DFT results

MoNbN₂ (P-3m1, #164) was studied in PET-MAD-S 1.6 (machine-learned potential), where its average volume per atom equals 10.4 Å^3/atom. Within DFT (PBEsol), In₃Al₅P₂As₂Sb₄ (Cm, #8) (+0.8% (010) biaxial strain) is found to have an average volume per atom of 27.3 Å^3/atom. Ti₂HfSiO₈ (C2/m, #12) (-1% (001) biaxial strain) was studied in MACE-MPA-0 (machine-learned potential), where its average volume per atom equals 10.3 Å^3/atom. hexagonal Ni2In (P63/mmc) was studied in DFT (r2SCAN), where its average volume per atom equals 13.6 Å^3/atom. In the lab, it shows a volume of 12.97 Å³/atom (diffraction). BaBeSe2 (P3m1) was studied in DFT (PBEsol), where its average volume per atom equals 28.6 Å^3/atom. Within MACE-MPA-0 (machine-learned potential), Co₈Mo₂NbTa (P3m1, #156) is found to have an average volume per atom of 12.5 Å^3/atom. Al₄Ba (I4/mmm, #139) (-0.75% strain applied along the [001] axis) was studied in PET-OMat-S (machine-learned potential), where its average volume per atom equals 23.7 Å^3/atom. Cu3Au-type Cu₃Pd was studied in PET-OMAD-S (machine-learned potential), where its average volume per atom equals 12.2 Å^3/atom. As measured, it has a volume of 12.56 Å³/atom (diffraction).